Computed values

Experiment gives NaGaSi2O6 (C2/c) a bulk modulus of 122 GPa (clinopyroxene, 300 K). At the a learned potential, Reuss's bound at 300 K, on a structure that the potential relaxed and DFT didn't level, Ga-jadeite (NaGaSi2O6) shows a MLIP-predicted bulk modulus (Reuss average) at room temperature of 127.9 GPa.
At the a learned potential, Reuss's bound at 300 K, on a structure that the potential relaxed and DFT didn't level, Ni2Co(PO4)2 in P21 shows a MLIP-predicted bulk modulus (Reuss average) at room temperature of 105.4 GPa.
At the a learned potential, Reuss's bound at 300 K, on a structure that the potential relaxed and DFT didn't level, Ti8C3N4 in C2/m, no. 12 shows a MLIP-predicted bulk modulus (Reuss average) at room temperature of 247.9 GPa.
Experimentally, AlAs (F-43m) has a bulk modulus of 77 GPa (zincblende). According to a learned potential, Reuss's bound at 300 K, on a structure that the potential relaxed and DFT didn't, zinc-blende AlAs in F-43m has a MLIP-predicted bulk modulus (Reuss average) at room temperature of 78.3 GPa.
According to a learned potential, Reuss's bound at 300 K, on a structure that the potential relaxed and DFT didn't, CuGa3P2Se2 in P-4m2, no. 115 has a MLIP-predicted bulk modulus (Reuss average) at room temperature of 79.5 GPa.
Experimentally, ZrGeO4 (I41/a) has a bulk modulus of 238 GPa. At the a learned potential, Reuss's bound at 300 K, on a structure that the potential relaxed and DFT didn't level, scheelite zirconium orthogermanate shows a MLIP-predicted bulk modulus (Reuss average) at room temperature of 232.4 GPa.
According to a learned potential, Reuss's bound at 300 K, on a structure that the potential relaxed and DFT didn't, KAg2Cl3 in Immm, no. 71 has a MLIP-predicted bulk modulus (Reuss average) at room temperature of 22.0 GPa.
At the a learned potential, Reuss's bound at 300 K, on a structure that the potential relaxed and DFT didn't level, PdAu in R-3m, no. 166 shows a MLIP-predicted bulk modulus (Reuss average) at room temperature of 179.0 GPa.
When ZnAl2O4 (Fd-3m) is measured, the bulk modulus is 201.7 GPa (normal spinel, high-pressure powder X-ray diffraction). At the a learned potential, Reuss's bound at 300 K, on a structure that the potential relaxed and DFT didn't level, zinc aluminate spinel shows a MLIP-predicted bulk modulus (Reuss average) at room temperature of 212.0 GPa.
At the a learned potential, Reuss's bound at 300 K, on a structure that the potential relaxed and DFT didn't level, CdZnSi2P4 in I-4, no. 82 shows a MLIP-predicted bulk modulus (Reuss average) at room temperature of 89.6 GPa.
Experimentally, CuAlS2 (I-42d) has a bulk modulus of 99 GPa (chalcopyrite). At the a learned potential, Reuss's bound at 300 K, on a structure that the potential relaxed and DFT didn't level, chalcopyrite copper aluminium disulphide shows a MLIP-predicted bulk modulus (Reuss average) at room temperature of 83.2 GPa.
According to a learned potential, Reuss's bound at 300 K, on a structure that the potential relaxed and DFT didn't, cobalt orthoarsenate in P2_1/c, no. 14 has a MLIP-predicted bulk modulus (Reuss average) at room temperature of 123.9 GPa.
Experiment gives B2O3 (Cmc21) a bulk modulus of 169 GPa (powder, synchrotron X-ray diffraction in a diamond anvil cell). At the a learned potential, Reuss's bound at 300 K, on a structure that the potential relaxed and DFT didn't level, diboron trioxide-I shows a MLIP-predicted bulk modulus (Reuss average) at room temperature of 43.6 GPa.